DFT results

Task: estimate the MS2 result for BaSrOSe [P4/mmm] (at 6 GPa).
Answer: average volume per atom 24.7 Å^3/atom

Task: estimate the LDA result for YbSnWO6 [P4mm].
Answer: average volume per atom 13.1 Å^3/atom

Q: What does TPSS give for AlSb [F-43m] (+0.8% biaxial strain in the (001) plane)?
A: The average volume per atom is 30.2 Å^3/atom.
In experiments on unstrained AlSb (F-43m), the volume is 28.86 Å³/atom (diffraction).

Q: What does WC give for WMoN2 [Pmc21] (-2.4% biaxial strain in the (010) plane)?
A: The average volume per atom is 9.8 Å^3/atom.

Task: estimate the EAM (force field) result for Co2Ni3Cu2 [R3m] (-3% biaxial strain in the (0001) plane).
Answer: average volume per atom 10.7 Å^3/atom

Q: What does PBEsol give for Ga2InN3 [R3]?
A: The average volume per atom is 12.7 Å^3/atom.

Task: estimate the PBE result for ZrSi5N8 [Pm] (-1.5% biaxial strain in the (010) plane).
Answer: average volume per atom 11.4 Å^3/atom

Task: estimate the LDA result for WSSe [P-3m1].
Answer: average volume per atom 18.2 Å^3/atom